{"compound": "monoclinic Te₂O₂SeS", "space_group": "Pm", "system": "under biaxial strain of +2% in the (001) plane, other dimensions fixed", "method": "HSE06+D3", "average nearest-neighbor distance [angstrom]": 2.120, "shortest S nearest-neighbour distance [angstrom]": 2.501, "longest center-to-vertex distance in the S coordination polyhedron [angstrom]": 2.501}
{"compound": "triclinic C₅H₉NSe₃S", "space_group": "P1", "method": "MACE-MPA-0+D3(BJ) (machine-learned potential)", "min. optical phonon freq. at Γ (imag. as negative) [cm^-1]": 25.34}
{"compound": "tetragonal Rh₄NiAgZn₆", "space_group": "I4/mmm", "method": "MACE-MPA-0 (machine-learned potential)", "min. optical phonon freq. at Γ (imag. as negative) [cm^-1]": 72.82}
{"compound": "Ti7Rh6", "space_group": "R-3m", "method": "MACE-MPA-0 (machine-learned potential)", "single-crystal elastic constant C44 [GPa]": 34.68, "isotropic Poisson ratio (VRH)": 0.356, "polycrystalline longitudinal elastic wave velocity vl [km/s]": 5.594, "transverse sound velocity vt of the polycrystalline aggregate [km/s]": 2.644, "Debye temperature from elastic constants [K]": 354.2}
{"compound": "wurtzite GeC", "space_group": "P63mc", "system": "-0.75% biaxial strain in the (0001) plane", "method": "GGA-PBEsol", "remark": "without LO-TO splitting", "highest optical phonon frequency at Γ [cm^-1]": 760}
{"compound": "monoclinic Sn₄Ge₂S₃Te₃", "space_group": "P2/m", "method": "r²SCAN", "E_form [eV/atom]": -0.15}
{"compound": "rhombohedral Ru₂CoAl₄", "space_group": "R-3m", "method": "HSE06", "compression modulus [GPa]": 172}
{"compound": "NpCo2", "space_group": "Fd-3m", "system": "+2.25% biaxial strain in the (001) plane", "method": "GGA-PBEsol", "cell volume per atom [Å^3/atom]": 13.2, "observed": "unstrained NpCo2 (Fd-3m): volume = 14.56 Å³/atom (diffraction)"}
{"compound": "tetragonal BaAgAsO₄", "space_group": "P-42c", "method": "HSE06", "theoretical electronic band gap [eV]": 3.67}
{"compound": "orthorhombic LiAlZr₂O₆", "space_group": "Pmm2", "method": "GGA-PBEsol", "E_form [eV/atom]": -2.89}
{"compound": "orthorhombic SrYCuS₂Se", "space_group": "Cmcm", "method": "r²SCAN", "cell volume per atom [Å^3/atom]": 23.1}
{"compound": "monoclinic FePO", "space_group": "P2₁/c", "method": "r²SCAN", "mass per unit volume [g/cm³]": 5.198, "average nearest-neighbor distance [angstrom]": 1.801, "unit-cell edge length a [angstrom]": 5.179, "lattice parameter b [angstrom]": 5.076, "c lattice constant [angstrom]": 5.123, "conventional unit cell angle β [°]": 102.7}